DFT results

formula & space group & case & functional & remark & result & experimental value \\
\hline
hexagonal TaTiSi$_{2}$ & P$\bar{6}$m2, hexagonal & - & PET-OMAD-S (machine-learned potential) & - & formation energy -0.47 eV per atom & - \\
Ga2AlAs2Sb & Pmn21 & (100) surface, 4.1 Å film & HSE06@PBE & - & E$_{vac}$ − E$_{CBM}$ 3.37 eV & - \\
Heusler AlFe$_{2}$Cr & - & neutral Fe$_{Al}$, 32-atom cell, μ$_{i}$ = μ$_{i}$(pure element) & GGA-PBEsol & doubtful & formation energy E$_{f}$ 1.22 eV & - \\
trigonal ordered Mg$_{0.25}$Zn$_{0.75}$O & P3m1, trigonal & neutral Mg$_{Zn}$ (site 1 of 6), 48-atom host supercell & HSE06@PBE & - & theoretical largest gap near E$_{F}$ 2.999 eV; theoretical occupied-unoccupied gap 2.999 eV & Mg0.25Zn0.75O (alloy, wurtzite, P63mc): band gap = 3.8 eV (film, 300 K, optical absorption) \\